## CsSnSe₃ (space group #2)
r2SCAN+rVV10 results
mean atomic volume: 32.4 Å3/atom

## Fe₃Sn₇ (space group #229), no spin
r2SCAN results
mean atomic volume: 19.3 Å3/atom

## Na₂In₂SiS₆ (space group #9)
r2SCAN results
mean atomic volume: 25.2 Å3/atom
experimental value: volume = 24.43 Å³/atom (293 K, diffraction)

## Pt₅Se₈ (space group #216)
r2SCAN results
mean atomic volume: 22.2 Å3/atom

## CaNi (space group R-3m)
r2SCAN+rVV10 results
mean atomic volume: 24.3 Å3/atom

## MnTiSe₄ (space group #10)
r2SCAN+U+rVV10 results
mean atomic volume: 22.0 Å3/atom

## In₃SnO₆ (space group #148)
HSE06 results
mean atomic volume: 13.4 Å3/atom

## ThPt₂Zn₄ (space group #136)
r2SCAN results
mean atomic volume: 17.3 Å3/atom